As measured, Rb2Te (phase not stated) has a band gap of 3.3 eV. We ran hybrid DFT (HSE06) on antifluorite Rb2Te in Fm-3m and found that its theoretical band-gap energy is 2.71 eV.

In the lab, Mg2GeO4 (spinel, Fd-3m) shows an optical gap of 5.1 eV (film, spectroscopic ellipsometry). We ran hybrid DFT (HSE06) on Mg$_{2}$GeO$_{4}$ (magnesium orthogermanate) in P$\bar{3}$m1, trigonal and found that its theoretical band-gap energy is 5.43 eV.

We ran HSE06+D3 on AsSZr in Immm, orthorhombic and found that its V/N is 18.1 Å^3/atom.

We ran r²SCAN+DMFT at 600 K with a fixed double counting, paramagnetic on LaNiGe3 in Cmmm (double counting: fixed, bands: r2scan, kelvin: 600) and found that its PM-state E$_{gap}$ (DMFT) is 0.0 eV, its ratio of the DMFT effective mass to the band mass is 1.08, its linear specific-heat coefficient γ (DMFT, per f.u.) is 3.8 mJ/(mol K²), its largest screened local moment along one axis from paramagnetic DMFT is 0.04 μB and its highest DMFT-calculated instantaneous local moment along the quantization axis is 0.97 μB.

We ran r²SCAN+U on F$_{5}$K$_{2}$NaOV in I4mm, tetragonal and found that its G is 30 GPa and its modulus of elasticity in tension is 76 GPa.

When AgAs$_{2}$Ga$_{3}$Se$_{2}$ in Fmm2, orthorhombic is calculated with hybrid DFT (HSE06), the theoretical minimum direct energy gap is 0.73 eV.

We ran DFT (r2SCAN) on CaMgSi (calcium magnesium silicide) in P4/nmm, tetragonal and found that its bulk modulus B$_{0}$ is 52 GPa.

We ran hybrid DFT (HSE06) on HAsO$_{3}$ (arsenenic acid) in P$\bar{1}$, triclinic and found that its theoretical band-gap energy is 4.92 eV.

We ran r²SCAN, quasi-harmonic to first order on GePY$_{2}$ in Cmcm, orthorhombic and found that its direction-averaged linear expansion coefficient α$_{L}$(300 K) computed with the r2SCAN functional is 10.5 ppm/°C, its r2SCAN average linear TEC in the range 300–1000 K is 11.0 ppm/°C, its average Grüneisen parameter at 300 K (r2SCAN) is 1.55, its isochoric temperature derivative of pressure at 300 K from r2SCAN is 2.63 MPa/K, its r2SCAN lattice thermal expansion coefficient (1/a)(da/dT) at 300 K is 3.9 ppm/°C and its axial thermal expansivity along b at T = 300 K from r²SCAN is 10.9 ppm/°C.

We ran a photovoltaic cell's simulation (drift-diffusion, with HSE06's gap and AMSET on r²SCAN's bands) on IrLaO$_{3}$ in Pnma, orthorhombic and found that its PCE under solar illumination is 6.25 %, its FF (solar illumination) is 83 %, its J$_{sc}$/P$_{in}$ under sunlight is 53 mA/W and its open-circuit voltage (V$_{OC}$) in sunlight is 1.41 V.

We ran DFT (r2SCAN) on Ag2BeSiSe4 in I-4 and found that its calculated density is 5.29 g/cm3, its energy above the convex hull of competing phases is 17 meV/atom and its cohesive energy of the solid is 3.52 eV per atom.

When antiperovskite Fe$_{3}$NPt is calculated with DFT (r2SCAN), the G is 75 GPa and the modulus of elasticity in tension is 202 GPa.

When the AlH$_{5}$Mg(011) surface in C222$_{1}$, orthorhombic is calculated with DFT (r2SCAN), the surface energy is 0.58 J/m².

We ran spin-polarised G0W0 from HSE06 (with PBEsol+U's spin-orbit coupling added) on Li$_{8}$MnO$_{6}$ in R$\bar{3}$, rhombohedral and found that its conduction band edge spin splitting (HSE06+G0W0 with SOC) is 0.00 eV, its fundamental gap from one-shot GW on top of HSE06 including spin–orbit effects is 5.24 eV and its HSE06+G0W0+SOC energy of the lowest empty d level relative to the conduction band minimum is 0.00 eV.

We ran diffusion Monte Carlo on cohesion (with LDA's fixed nodes) on β-N$_{2}$SZr$_{2}$ and found that its diffusion Monte Carlo cohesive energy is 6.93 eV per atom.

When La$_{2}$O$_{4}$Sr in Fd$\bar{3}$m, cubic is calculated with hybrid DFT (HSE06), the net magnetization is 0.00 μ_B/atom.

When Cu2GeSe3 (Imm2) is measured, the formation enthalpy is -173.9 kJ/mol, or -0.3004 eV/atom (298 K, EMF). When orthorhombic copper germanium selenide is calculated with DFT (r2SCAN), the formation energy is -0.29 eV per atom.

We ran DFT (r2SCAN) on Ba$_{3}$O$_{9}$Sb$_{2}$Sr in P$\bar{1}$, triclinic and found that its formation energy is -2.54 eV per atom.

We ran r²SCAN+rVV10 on Cu$_{3}$FeS$_{8}$ in R$\bar{3}$, rhombohedral and found that its bulk modulus B$_{0}$ is 107 GPa.

We ran DFT (r2SCAN) on Mn$_{2}$RaSb$_{2}$ in I4/mmm, tetragonal and found that its calculated density is 6.57 g/cm3, its energy above the convex hull of competing phases is -125 meV/atom and its cohesive energy of the solid is 3.32 eV per atom.

We ran DFT (r2SCAN) on La$_{3}$Ni$_{4}$Si$_{4}$ in Immm, orthorhombic and found that its −ΔE$_{rxn}$ for N$_{2}$ uptake is 5.01 eV per molecule and its relative mass taken up as N$_{2}$ in the first step is 3.7 %.

In the lab, CoRh2O4 (Fd-3m) shows an ordered moment of 3.11 μB (for Co, at 4 K, by neutron diffraction, on a powder). When spinel cobalt rhodium oxide is calculated with hybrid DFT (HSE06), the highest magnetic moment on any atom is 2.52 μB, the magnetisation μ$_{0M}$ is 0.00 T and the energetic preference for ferromagnetism over the lowest-lying alternative ordering is -4 meV per magnetic atom.

When the As$_{2}$HfNi$_{4}$(210) surface in P4$_{2}$/mnm, tetragonal (treated as non-magnetic) is calculated with DFT (r2SCAN), the vacuum work function is 4.35 eV.

We ran hybrid DFT (HSE06) on CaF$_{5}$In in C2/c, monoclinic and found that its theoretical minimum direct energy gap is 6.89 eV.